{"compound": "ordered AlSe0.75S0.25", "space_group": "#156", "system": "constrained to the Ga4Se3S lattice", "method": "GW (G0W0@PBE)", "calculated minimum direct energy gap [eV]": 2.941}
{"compound": "cubic perovskite CsCdF3", "space_group": "Pm-3m", "method": "hybrid DFT (HSE06)", "calculated minimum direct energy gap [eV]": 6.643}
{"compound": "CoPt2Ni", "space_group": "Cmmm", "method": "DFT-PBE", "remark": "not the ground state; doubtful: it includes the strain energy of another functional's geometry", "formation enthalpy [eV/atom]": 0.0}
{"compound": "mercuric sulfate", "space_group": "#216", "system": "at p = 4 GPa", "method": "PET-MAD-S 1.6+D3(BJ) (machine-learned potential)", "volume [A^3/atom]": 23, "experiment": "HgSO4 (Pmn21) at ambient pressure: volume = 12.65 Å³/atom (diffraction)"}
{"compound": "LiAu2SbI6", "space_group": "#83", "method": "SevenNet-l3i5+D3(BJ) (machine-learned potential)", "remark": "doubtful: it relaxed to a cell whose proportions differ from the given one's by over 8%", "volume [A^3/atom]": 34}
{"compound": "HfTa3C4", "space_group": "#221", "system": "+1% equibiaxial strain in (111)", "method": "SevenNet-0 (machine-learned potential)", "volume [A^3/atom]": 12}
{"compound": "bismuth scandate", "space_group": "#221", "method": "DFT-PBEsol", "energy relative to the P4mm phase [meV/atom]": 218.4}
{"compound": "rocksalt yttrium monosulfide", "method": "DFT-PBEsol", "DOS within ~0.2 eV of EF [states/eV per atom]": 0.442, "mean carrier speed at the Fermi energy [10⁵ m/s]": 8.956, "temperature of fusion (T_fus) [K]": 2544, "experiment": "melting point = 2313 K"}
{"compound": "Sr2PtTeO6", "space_group": "#12", "method": "GW (G0W0@PBE)", "calculated bandgap energy [eV]": 4.1}
{"compound": "CoCuAl", "space_group": "#156", "method": "EAM (force field)", "remark": "doubtful: it relaxed to a cell whose proportions differ from the given one's by over 8%; without LO-TO splitting", "highest Γ-point phonon frequency [cm-1]": 262}
{"compound": "h-boron nitride", "space_group": "#194", "system": "ε_[0001] = +3%, uniaxial", "method": "non-SCC DFTB+LJ (tight binding)", "remark": "doubtful", "hole conductivity effective mass (directional harmonic mean) [mₑ]": 0.945}
{"compound": "CoRh2NiAl4", "space_group": "I4mm", "method": "DFT-PBEsol", "volume [A^3/atom]": 12}
{"compound": "wurtzite InSb", "space_group": "P63mc", "method": "PET-OMAD-S (machine-learned potential)", "volume [A^3/atom]": 35, "experiment": "InSb (F-43m): volume = 34.12 Å³/atom (diffraction)"}
{"compound": "Ti3CoSi8", "space_group": "#221", "method": "DFT-PBEsol", "formation enthalpy [eV/atom]": -0.2}
{"compound": "NbSnPtS6", "space_group": "Cm", "system": "-0.8% biaxial strain in the (010) plane", "method": "PBE+D3(BJ)", "largest Nb–ligand distance in the first coordination shell [angstrom]": 2.628, "ε⊥ (normal to the (010) plane) [%]": 0.304}
{"compound": "ordered Ga1.5Al0.5NAs", "space_group": "#35", "system": "-1% equibiaxial strain in (001)", "method": "MACE-MPA-0 (machine-learned potential)", "remark": "doubtful: it relaxed to a cell whose proportions differ from the given one's by over 8%", "strain energy [meV/atom]": 0.830, "mean biaxial stress (tension positive) [GPa]": -0.807}
{"compound": "AlCu", "space_group": "R-3m", "method": "DFT-PBEsol", "volume [A^3/atom]": 13, "experiment": "AlCu (C2/m): volume = 14.03 Å³/atom (diffraction)"}
{"compound": "ZrSi3O8", "space_group": "#5", "method": "DFT-PBEsol", "volume [A^3/atom]": 18}
{"compound": "PbSi4C5", "space_group": "I-4m2", "method": "PET-OMat-S (machine-learned potential)", "formation enthalpy [eV/atom]": 0.2}
{"compound": "TaNiSi2", "space_group": "#139", "method": "DFT (r2SCAN)", "volume [A^3/atom]": 13}
{"compound": "indium monoselenide", "system": "two-dimensional structure, ε_biax = +0.75% in plane", "method": "DFT (LDA)", "calculated minimum direct energy gap [eV]": 1.158}
{"compound": "cubic lanthanum dihydride", "method": "DFT (r2SCAN)", "volume [A^3/atom]": 15, "experiment": "volume = 15.17 Å³/atom (diffraction)"}
{"compound": "A7 antimony", "system": "+2% equibiaxial strain in (0001)", "method": "DFT-PBEsol", "strain energy [meV/atom]": 7.117, "mean biaxial stress (tension positive) [GPa]": 1.896}
{"compound": "LaBiIn2O6", "space_group": "R32", "method": "DFT-PBE", "remark": "doubtful: it includes the strain energy of another functional's geometry", "formation enthalpy [eV/atom]": -1.9}
{"compound": "full-Heusler Co2MnGa", "method": "DFT-PBEsol", "DOS within ~0.2 eV of EF [states/eV per atom]": 0.546, "mean carrier speed at the Fermi energy [10⁵ m/s]": 2.048, "DOS spin polarization near EF [%]": 75.79, "largest atomic spin magnetic moment [μB]": 2.573, "experiment": "ordered moment = 3 μB (L21, for Mn)"}
{"compound": "LiGaS2", "space_group": "Pmn21", "method": "DFT (LDA)", "calculated bandgap energy [eV]": 1.4, "experiment": "LiGaS2 (orthorhombic Pna21): band gap = 4.15 eV (single crystal, optical absorption)"}
{"compound": "Mn2AsPO8", "space_group": "#7", "method": "PBE+U", "total magnetic moment per atom [Bohr magnetons per atom]": 0.7}
{"compound": "Ga2SeS", "system": "sheet", "method": "DFT (r2SCAN)", "remark": "without LO-TO splitting", "highest Γ-point phonon frequency [cm-1]": 340}
{"compound": "YInAl2N4", "space_group": "#25", "method": "DFT-PBEsol", "hole conductivity effective mass (directional harmonic mean) [mₑ]": 0.373}
{"compound": "PdSe", "space_group": "P63mc", "method": "DFT-PBEsol", "formation enthalpy [eV/atom]": -0.1}
{"compound": "Cr2SSe", "space_group": "P3m1", "method": "SevenNet-0 (machine-learned potential)", "volume [A^3/atom]": 22}
{"compound": "TaMoTe4", "space_group": "#187", "system": "-1.2% equibiaxial strain in (0001)", "method": "DFT-PBE", "calculated bandgap energy [eV]": 0.0}